We ran evGW0 on CaMg2As2 (P-3m1) and found that its calculated bandgap is 2.61 eV.
We ran r²SCAN+rVV10 on orthorhombic Cd3Cs4Mg3Te8 (#23) and found that its formation enthalpy is -1.05 eV per atom.
When 211 MAX phase AlCCr2 is calculated with DFT-r2SCAN, the cell volume per atom is 11.3 Å³ per atom.
We ran DFT-r2SCAN on V8O6(OH)10S (P-1) and found that its formation enthalpy is -1.89 eV per atom.
We ran DFT-r2SCAN on orthorhombic HfSTe (#62) and found that its shear modulus G is 45 GPa and its E-modulus is 117 GPa.
We ran DFT-HSE06 on cubic Al4Fe4Nb3Ru4Ta (#215) and found that its calculated band gap in the presence of spin-orbit coupling is 0.76 eV.
We ran PBEsol ΔSCF, scaled to measurement on monoclinic GdO4Rb2Sc (#13) and found that its lowest Ce³⁺ 4f–5d absorption energy is 2.16 eV and its photon energy of Ce(III) 5d-4f luminescence is 1.85 eV.
When the (101) surface plane of orthorhombic CuLi2O2 (#71) is calculated with r²SCAN+U+rVV10, the specific surface energy is 0.76 J/m².
We ran DFT-HSE06 on orthorhombic GeO6Sr3 (#60) and found that its calculated Eg (direct) is 5.30 eV and its calculated band gap in the presence of spin-orbit coupling is 5.29 eV.
When interstitial H in Mg31Zn8RuO40 (P4/m) is calculated with r²SCAN, against HSE06's band edges, the donor ionisation energy (EC − ED) is 0.97 eV, the acceptor ionisation energy (EA − EV) is 1.47 eV, the trap depth of the deepest defect level, relative to the nearest band edge is 0.97 eV and the formation energy of H_i⁺ at the VBM is 2.08 eV.
When hexagonal Bi2GaHf4N2 (#194) is calculated with DFT-r2SCAN, the total magnetic moment per atom is 0.00 μB per atom.
When tetragonal AgHgPd2 (#123) is calculated with DFT-r2SCAN, the shear modulus G is 36 GPa and the E-modulus is 100 GPa.